Computed values

DFT-PBEsol run on ordered Ge0.5Si0.5O2 [Pmn21, orthorhombic] finished: hole mass (harmonic mean over directions) = 1.271 m_e
GFN1-xTB (tight binding) run on ZrWS3Se [P3m1, trigonal], pressure: 4 GPa finished: volume = 18.3 Å³/atom
PET-MAD-S 1.6 (machine-learned potential) run on YSc4N5 [R-3m, rhombohedral] finished: elastic constant C44 = 155.0 GPa, Poisson's ratio (Hill average) = 0.169, longitudinal speed of sound in a polycrystal = 9.039 km/s, transverse speed of sound in a polycrystal = 5.707 km/s, elastic Debye temperature = 818.5 K
SevenNet-l3i5 (machine-learned potential) run on Cs2AuBiBr6 [P4/mmm], at 3 GPa finished: volume = 34.3 Å³/atom
DFT-PBEsol run on Pt2CoMn [Pmmm, orthorhombic], -2.4% axial strain in the [100] direction finished: magnetic moment = 0.00 μB/atom
ADP (force field) run on CuTa [C2/m, monoclinic], -1% axial strain in the [100] direction (remark: doubtful: it relaxed to a cell whose proportions differ from the given one's by over 8%) finished: energy relative to the unstrained cell = 0.382 meV/atom, uniaxial stress, positive in tension = -0.355 GPa
DFT-PBEsol run on ordered Zr0.25Ti0.75Si2 [Amm2, orthorhombic], -0.75% axial strain in the [100] direction (remark: doubtful: the average over energy may be far from the value at the Fermi level itself, and can even change the other way) finished: density of states within about 0.4 eV of the Fermi level = 0.288 states/eV per atom
DFT-HSE06 run on ordered Zr0.5Ti0.5O2 [I-4m2, tetragonal], (001) in-plane biaxial strain of +4.5%, no out-of-plane cell relaxation finished: computed smallest direct gap = 3.555 eV [lab value: unstrained Zr0.5Ti0.5O2 (alloy, Pbcn): band gap = 3.65 eV (diffuse reflectance at room temperature)]
MACE-MPA-0 (machine-learned potential) run on InSc2YN4 [P4mm, tetragonal] finished: bulk modulus = 169 GPa
PBE+D3(BJ) run on AlBNAs [P-6m2, hexagonal] finished: lowest optical phonon at the zone centre (negative if imaginary) = -69.06 cm⁻¹
PBE+U run on Ag2FeF4 [P4122] finished: magnetic moment = 0.57 μB/atom
MACE-MPA-0 (machine-learned potential) run on CuMg5O6 [C2/m, monoclinic] finished: lowest optical phonon at the zone centre (negative if imaginary) = 126.2 cm⁻¹
DFT (LDA) run on ordered W0.75Mo0.25O3 [P4/mmm, tetragonal] finished: formation energy = -2.41 eV/atom
SevenNet-l3i5 (machine-learned potential) run on tetragonal TiPbO3 (remark: doubtful: it relaxed to a cell whose proportions differ from the given one's by over 8%) finished: formation energy = -2.33 eV/atom [lab value: formation enthalpy = -286.5 kcal/mol (distorted CaTiO3 type, 298 K)]
DFT-PBEsol run on ZrHfZn2O6 [Fm-3m, cubic] finished: volume = 13.3 Å³/atom
DFT-PBEsol run on Hf2CN [Imma, orthorhombic] finished: density of states within about 0.4 eV of the Fermi level = 0.216 states/eV per atom, energy relative to the R-3m order = -1.124 meV/atom
DFT-PBE run on FeAgOSe [R3m, rhombohedral] finished: magnetic moment = 0.91 μB/atom
DFT-r2SCAN run on ordered Ba0.75Ca0.25F2 [Pm-3m, cubic] finished: computed band gap = 6.47 eV
DFT-PBEsol run on ZrHfC2O8 [I-4m2, tetragonal], pressure: 1.5 GPa finished: computed smallest direct gap = 4.659 eV
DFT-PBEsol run on GaAg2Li [Fm-3m, cubic] finished: density of states within about 0.2 eV of the Fermi level = 0.267 states/eV per atom, mean Fermi velocity = 12.30 10⁵ m/s
DFT (LDA) run on VSn2Te3S2Se [P3m1, trigonal] (remark: doubtful: it includes the strain energy of another functional's geometry) finished: formation energy = -0.28 eV/atom
PBE+U run on CoFeC2O6 [R-3, rhombohedral], (0001) in-plane biaxial strain of -2.4%, no out-of-plane cell relaxation finished: magnetic moment = 0.70 μB/atom
DFT-r2SCAN run on La4Ti2VO12 [P-1] finished: largest spin moment on one atom = 0.950 μB
DFT-PBEsol run on Ge2SiN4 [Cc, monoclinic], (001) in-plane biaxial strain of +2.4%, no out-of-plane cell relaxation finished: computed band gap = 1.99 eV